Computed values

ZrSc2N2 [R-3m]
functional: HSEsol
calculated band gap: 0.00 eV

AlMg2NaSe4 [I-42m]
functional: LDA
calculated band gap: 2.29 eV

Ba2CN2I2 [C2/m]
functional: HSE06
calculated band gap: 4.67 eV

GaAlIn10P12 [Cm]
functional: HSE06
calculated band gap: 1.60 eV

NbNO [C2/m]
functional: mBJ
calculated band gap: 2.23 eV
measured: NbNO (P21/c): optical gap = 2.1 eV (at an unstated temperature, on a film)

Ti3B4(0 1 0) slab [Immm], 4.8 Å film
functional: PBEsol
calculated band gap: 0.00 eV

ordered BaSe0.6S0.2Te0.2 [Imm2]
functional: HSE06
calculated band gap: 2.61 eV

Ba2Cu2CoO2S2 [I4/mmm]
functional: HSE06
remark: doubtful
calculated band gap: 0.64 eV